Calculated properties

compound  space group  method  result  observed
chalcopyrite AgGaSe2  I-42d  r²SCAN+rVV10  formation energy -0.52 eV per atom  formation enthalpy = -239.4 kJ/mol (298 K, EMF)
B2O6SnZn  R-3, no. 148  HSE06  formation energy -2.08 eV per atom  -
BiK2SbSn2  P3m1, no. 156  HSE06  net magnetization 0.00 μB per atom  -
LiMgNi2O4  Imma, no. 74  PBE  V/N 9.1 Å3/atom  -
Na3AlP2  Ibam  r²SCAN  mass per unit volume 1.96 g cm⁻³; energy above the lowest-energy combination of other phases -73 meV/atom; cohesive energy (E_coh) 2.92 eV per atom  density = 1.94 g/cm³ (orthorhombic, calculated from X-ray cell)
Mo2O11P2  C2/m, no. 12  r²SCAN+U  V/N 13.1 Å3/atom  Mo2O11P2 (Pnma): volume = 13.79 Å³/atom (diffraction)
IRb  F-43m, no. 216  HSE06  calculated smallest direct band-gap energy E_g,dir 4.83 eV  IRb (rocksalt, Fm-3m): band gap = 6.1 eV
NaS2Sb  P2_1/c, no. 14  HSE06  calculated E_gap 1.89 eV  NaS2Sb (monoclinic, C2/c): band gap = 1.73 eV (powder, 300 K, UV-Vis diffuse reflectance)